{"formula": "WMoO6", "sg": "Pm", "case": "neutral O vacancy (site 6 of 6), 32-atom cell", "xc": "DFT (LDA)", "remark": "doubtful", "net spin magnetic moment per cell [μ_B]": 0.222, "largest local magnetic moment (spin contribution) [μ_B]": 0.041}
{"formula": "InGaN2", "sg": "P-4m2, no. 115", "case": "v(Ga)⁰ defect, -0.5% biaxial epitaxial strain on (001) (ordered-phase indexing), 32-atom simulation cell", "xc": "PBEsol0", "remark": "doubtful", "computed max. energy gap near EF [eV]": 1.322, "expt.": "In0.5Ga0.5N (alloy, wurtzite, P63mc): band gap = 1.75 eV (film, 295 K, optical absorption)"}
{"formula": "Ca2In2SbAs", "sg": "Pm", "xc": "DFT-PBEsol", "atomic volume [Å³/atom]": 29}
{"formula": "SrPtAs(11-20) surface", "sg": "P63/mmc, no. 194", "case": "4.2 Å thin film", "xc": "RPBE", "remark": "doubtful: it includes the strain energy of another functional's geometry", "specific surface energy [J/m2]": 0.7}
{"formula": "Bi3SbSe3Te3", "sg": "Pm, no. 6", "case": "2D sheet, 1L", "xc": "hybrid DFT (HSE06)", "ionization energy [eV]": 5.6}
{"formula": "γ-germanium nitride", "sg": "Fd-3m, no. 227", "case": "v(Ge)⁰ defect (4-fold site), 28-atom supercell", "xc": "DFT-PBEsol", "average displacement of first-nearest-neighbor atoms away from the defect site [Å]": 0.274, "maximum host-atom displacement [Å]": 0.284}
{"formula": "2H-TaS2", "sg": "P63/mmc", "case": "sheet, 3 layers", "xc": "DFT (LDA)", "DOS near EF (about ±0.2 eV) [states/eV per atom]": 0.751}
{"formula": "MoRu(11-20) surface", "sg": "P-6m2, no. 187", "case": "5.5 Å thin film", "xc": "DFT-PBE", "DOS near EF (about ±0.2 eV) [states/eV per atom]": 1.161}
{"formula": "VS2O8", "sg": "R3, no. 146", "case": "F(O) defect (site 8 of 8), 1 out of 24", "xc": "r2SCAN+D3(BJ)", "net spin magnetic moment per cell [μ_B]": 4, "largest local magnetic moment (spin contribution) [μ_B]": 1.445}
{"formula": "BaSnS2", "case": "(010)-cut slab, t ≈ 12 Å, outermost Ba atoms replaced with Pb", "xc": "HSE06@PBE", "computed band gap [eV]": 2.4}
{"formula": "PtCuAl4", "sg": "P4/mmm, no. 123", "xc": "DFT-PBEsol", "lattice parameter a [Å]": 4.114, "unit-cell parameter c [Å]": 5.825, "ρ [g/cm^3]": 6.172, "average nearest-neighbor distance [Å]": 2.508, "minimum interatomic distance [Å]": 2.501}
{"formula": "SnSiC2", "sg": "I-42d, no. 122", "xc": "rev-vdW-DF2", "effective mass of electrons [mₑ]": 0.28}